DFT results

Crystal & Space group & Case & Theory & Remark & Largest spin moment on one atom [μB] & measured \\
\hline
ScFeO$_{3}$ & P4mm & - & PBE+U & not the ground state & 4.147 & ScFeO3 (R3c): ordered moment 3.71 μB (for Fe, 5 K, neutron powder diffraction) \\
HfVO$_{4}$ & I-4m2 & ferromagnetic configuration & RPBE & - & 0.970 & - \\
kutnahorite (CaMnC$_{2}$O$_{6}$) & - & - & mBJ & - & 4.591 & - \\
Ti$_{4}$Co$_{7}$Ge$_{6}$ & Im-3m & - & PBE & - & 0.000 & - \\
Gd$_{2}$Rh$_{3}$Al$_{9}$ & Cmcm & - & PBE+U & - & 6.930 & - \\
GdPtSb & F-43m & - & PBEsol & - & 6.943 & - \\
CuNiF$_{3}$ & R-3c & - & PBE+U & - & 1.830 & - \\
Gd$_{2}$ReC$_{2}$ & Pnma & - & PBE+U & - & 6.930 & - \\
EuAg4C4 & P42/n & - & PBE+U & - & 6.740 & - \\
ReAg$_{2}$Cl$_{6}$ & R-3 & - & r2SCAN+rVV10 & not the ground state & 2.473 & - \\
Cs$_{2}$MoLiF$_{6}$ & Fm-3m & - & HSE06 & - & 1.780 & - \\
VBO$_{3}$ & R-3c & at the lattice parameters of AlBO$_{3}$ & HSE06 & - & 1.535 & - \\
Ba2LaRuO6 & P-1, No. 2 & - & PBEsol & - & 1.948 & ordered moment 1.96 μB (powder, for Ru, neutron diffraction) \\
La$_{4}$PdNiO$_{8}$ & C2/m & pressurized to 4.5 GPa & HSE06 & not the ground state & 1.646 & - \\
AgFeGeO4 & P6222 & - & PBE+U & - & 4.250 & - \\
VSeTe & P-3m1 & - & PBE+D3(BJ) & - & 0.858 & - \\